double hexagonal close-packed FeH: calculated and measured properties

### Lattice constant a
| source | value | notes |
|---|---|---|
| r2SCAN meta-GGA | 2.631 Å | calculated |
| measured | 2.679 Å | polycrystal, 90 K, neutron diffraction |

### Lattice constant c
| source | value | notes |
|---|---|---|
| r2SCAN meta-GGA | 9.101 Å | calculated |
| measured | 8.77 Å | polycrystal, 90 K, neutron diffraction |